Calculated properties

| Compound | Space group | System | expt. | Theory | Remark | Result |
|---|---|---|---|---|---|---|
| NbC | Immm | - | NbC (Fm-3m): volume 11.16 Å³/atom (diffraction) | PET-MAD-S 1.6 (machine-learned potential) | - | volume 11.4 Å3/atom |
| VSe2 | - | As substituting for Se in a sheet, 4.17% As | - | DFT-PBEsol | - | average DOS within approximately ±0.4 eV of the Fermi level 0.616 states/eV per atom; spin polarization near the Fermi level 3.71 %; total spin moment per cell 6.878 μB; largest local spin magnetic moment μ_spin 0.643 μB |
| La₂NbCrGe₆ | #164 | - | - | SevenNet-0 (machine-learned potential) | - | VRH shear modulus G 34.31 GPa; VRH-averaged elastic modulus E 91.53 GPa; ω_max(Γ) of the simulation cell 285.0 cm-1; enthalpy of mixing ΔH_mix from the P63/mmc end members LaCrGe₃ and LaNbGe₃ -7.072 meV atom⁻¹; Poisson's ratio from the Hill-averaged bulk and shear moduli 0.334; longitudinal sound speed in the polycrystalline material 4.409 km/s |
| Hf₂GeSiTe₂ | #115 | vanadium on the Hf site, substituted fraction x = 1/8 | - | DFT-PBEsol | - | lattice constant a 3.655 Å; c-axis lattice parameter 9.448 Å; average nearest-neighbor distance at the 8-coordinate dopant site 2.736 Å; volume change per atom 0.548 % |
| orthorhombic BaCl₂ | #62 | (010) surface plane, 7.0-Å-thick slab | - | HSE06@PBE | - | valence band maximum below the vacuum level 7.97 eV |
| CrTaO₄ | #109 | (110) surface plane, 7.0-Å-thick slab | - | DFT-r2SCAN | - | surface energy per unit area 1.47 J/m^2 |
| Ge₂SiN₄ | #6 | C on the N site (site 1 of 8), substituted fraction x = 1/16 | - | DFT (LDA) | - | lattice constant a 7.922 Å; b-axis length 2.993 Å; c-axis lattice parameter 7.918 Å; average nearest-neighbor distance at the 3-coordinate dopant site 1.851 Å; volume change per atom 1.246 % |
| LaFeSi | P4/nmm | neutral La-on-Fe antisite, 24-atom cell, from the pure elements | - | DFT-PBE | doubtful: it includes the strain energy of another functional's geometry | formation energy E_f 3.95 eV |